SevenNet-l3i5 (machine-learned potential) gives ordered Hf0.5Ti0.5C in Pmmn a cell volume per atom of 11 Å³/atom.
PBEsol gives the indium gallium aluminum arsenide InGa3Al2As6 in Cm a cell volume per atom of 24 Å³/atom.
PBEsol gives ordered AlSb0.75P0.25 in P-43m (+3% uniaxial deformation along [111]) a cell volume per atom of 27 Å³/atom.
PBE predicts that AuCuNiSn intermetallic in Pmn21 (-0.5% uniaxial deformation along [001]) has a cell volume per atom of 16 Å³/atom.
In the lab, unstrained Ga (Cmcm) shows a volume of 18.68 Å³/atom (257 K, diffraction). PET-OMat-S (machine-learned potential) predicts that Ga-II in I-43d (-3% uniaxial deformation along [110]) has a cell volume per atom of 19 Å³/atom.
PET-MAD-S 1.6+D3(BJ) (machine-learned potential) predicts that ordered MoS0.5Se1.5 in P-6m2 (-1.5% equibiaxial strain in (0001)) has a cell volume per atom of 19 Å³/atom.
Experiment gives Cr2Ti (P63/mmc) a volume of 14.05 Å³/atom (diffraction). PBE predicts that C14 Cr2Ti in P63/mmc has a cell volume per atom of 13 Å³/atom.
In experiments on HfN (Fm-3m) at ambient pressure, the volume is 11.53 Å³/atom (diffraction). MACE-MPA-0 (machine-learned potential) gives rocksalt HfN in Fm-3m (under 5 GPa pressure) a cell volume per atom of 11 Å³/atom.
PBE gives Ni3CuSnP10 in R3m a cell volume per atom of 17 Å³/atom.
Measurements on unstrained Re (P63/mmc) find a volume of 14.71 Å³/atom (diffraction). EAM (force field) gives hcp Re (-1.6% uniaxial deformation along [1-100]) a cell volume per atom of 15 Å³/atom.
PET-OMat-S (machine-learned potential) predicts that the lead iron niobium oxide Pb2FeNbO6 in P4/mmm has a cell volume per atom of 13 Å³/atom.
PET-OMAD-S (machine-learned potential) gives ordered Hf0.5Zr0.5 in P-6m2 (under 3 GPa pressure) a cell volume per atom of 21 Å³/atom.